Simulation summary

We ran r²SCAN on a neutral vacant Zn site (Va_Zn) in rhombohedral Ag1 Al2 Zn2 in R-3m (Zn-rich) and found that its ΔEf is 0.5 eV. We ran r2SCAN+U on Cu20GeO12(AsO4)7 in P1 and found that its shear elastic modulus is 46 GPa and its elastic modulus is 118 GPa. We ran r²SCAN on the (210) surface of Zr4NbGa3 in I4/mcm and found that its surface energy γ is 1.9 J m-2. When cubic Ge1 Sb4 Se8 in F-43m (temperature: 300, carriers: electrons, doping: 19) is calculated with strained cells' stresses (r2SCAN+rVV10), the P-wave modulus (AMSET input) is 44 GPa. We ran r²SCAN on monoclinic K2 Sc3 Te6 in C2/m and found that its magnetic moment is 0.0 μ_B/atom. We ran r²SCAN on triclinic Cu7 Ga5 in P-1 and found that its magnetic moment is 0.0 μ_B/atom. When trigonal C1 Ga2 Ti6 in P-3m1 is calculated with GGA-PBEsol, the shear elastic modulus is 44 GPa and the elastic modulus is 118 GPa. When tetragonal I5 In1 Pb2 in I4/mcm is calculated with r2SCAN+rVV10, the shear elastic modulus is 10 GPa and the elastic modulus is 26 GPa. We ran r²SCAN on monoclinic Cu1 La2 S4 in P21/c and found that its clamped-ion permittivity ε∞ computed with the r2SCAN functional is 7.62. We ran r2SCAN+rVV10 on a (011)-oriented monoclinic Bi8 Co1 Ga15 P8 surface in C2 and found that its surface energy γ is 0.7 J m-2. We ran r2SCAN, against HSE06's band edges on a Co interstitial defect (Co_i) in orthorhombic Ca5 Ga6 O14 in Cmc21 and found that its deepest defect transition level, from the nearer of the VBM and CBM is 2.06 eV. When a (001)-oriented tetragonal Cu9 Si4 Sr1 surface in I4/mcm is calculated with RPBE, the ΔE_H (RPBE) is -0.02 eV. We ran DD-RSH-CAM on rhombohedral Ca1 F6 Sn1 in R-3 and found that its calculated fundamental gap at the DD-RSH-CAM level is 12.72 eV. When a (103)-oriented tetragonal Bi1 In1 Sn2 surface in I-42d is calculated with r2SCAN+rVV10, the surface energy γ is 0.6 J m-2. We ran r²SCAN on Heusler Pd2TiSn in Fm-3m and found that its E_form is -0.6 eV/atom. We ran r2SCAN+rVV10 on orthorhombic Ba2 Ge2 Te5 in Pna21 and found that its magnetic moment is 0.0 μ_B/atom. When CaCu3Ga2 in P6/mmm is calculated with r2SCAN+rVV10, the crystallographic density Dx is 6.52 g/cm3, the atomisation energy per atom is 3.73 eV/atom and the DOS at the Fermi level is 0.359 per eV per atom. We ran r2SCAN+rVV10 on rhombohedral ordered InTe0.5Se0.5 in R3m and found that its crystallographic density Dx is 5.56 g/cm3, its decomposition energy ΔEd (compound minus competing phases) is 19 meV atom⁻¹ and its atomisation energy per atom is 3.15 eV/atom. We ran r2SCAN+rVV10 on hexagonal Ce1 Zn5 in P6/mmm and found that its E_form is -0.3 eV/atom. We ran GGA-PBEsol on YCu8Ga7O16 in C2/m and found that its B0 is 158 GPa. When In3AsS3 in Cm is calculated with r²SCAN, the crystallographic density Dx is 4.35 g/cm3, the decomposition energy ΔEd (compound minus competing phases) is 58 meV atom⁻¹ and the atomisation energy per atom is 3.29 eV/atom. When tetragonal Ag7 Al8 Cd16 Cu1 S32 in I-42m is calculated with r2SCANh, the calculated bandgap energy is 2.1 eV. We ran HSE on rhombohedral Al1 Ge1 Te3 in R-3 and found that its magnetic moment is 0.0 μ_B/atom. We ran r2SCANh on trigonal Ca7 O48 Si8 Sn1 Te8 in P312 and found that its magnetic moment is 0.0 μ_B/atom. We ran r²SCAN on Cu at infinite dilution in tetragonal N5 Ti4 in I4/m and found that its dilute heat of solution of Cu is 1.84 eV, its solution energy of Cu referenced to its chemical potential at saturation is 1.84 eV, its misfit volume of Cu is 4.0 Å^3 and its enthalpy of solution at saturation relative to that from the pure element is 0.00 eV. When a (001)-oriented orthorhombic Fe1 Mo5 Ta6 surface in Immm is calculated with r²SCAN (remark: on the TaMo side of (001), next to Mo and Ta), the r2SCAN dissociative adsorption energy of H2 (adjacent fragments) is -1.79 eV. We ran HSE on rhombohedral O56 Sn1 Y16 Zr15 in R-3m and found that its calculated band-gap energy (incl. SOC) is 4.48 eV. We ran r2SCAN+DMFT at 600 K with a fixed double counting, paramagnetic on monoclinic Ga1 Ir1 Ni1 in C2/m (double counting: fixed, kelvin: 600) and found that its calculated paramagnetic-phase band gap from dynamical mean-field theory is 0.0 eV and its effective mass enhancement from dynamical mean-field theory is 1.36. As measured, CdAs2O6 (P-31m) has a volume of 10.91 Å³/atom (293 K, diffraction). When trigonal CdAs2O6 (cadmium metaarsenate) in P-31m is calculated with r²SCAN, the volume per atom is 11 A^3/atom. We ran r2SCAN+U on triclinic Na2 Ni7 O14 in P-1 (remark: the magnetic order is undecided) and found that its magnetic moment is 0.0 μ_B/atom. We ran DD-r2SCANH with spin-orbit coupling on tetragonal Cd2 Cu1 Ga1 S4 in I-4 and found that its calculated bandgap energy is 2.0 eV. We ran HSE on cubic O8 Sn3 Zn2 in P4332 and found that its calculated direct gap Eg^dir is 3.65 eV, its crystallographic density Dx is 6.26 g/cm3 and its decomposition energy ΔEd (compound minus competing phases) is 33 meV atom⁻¹.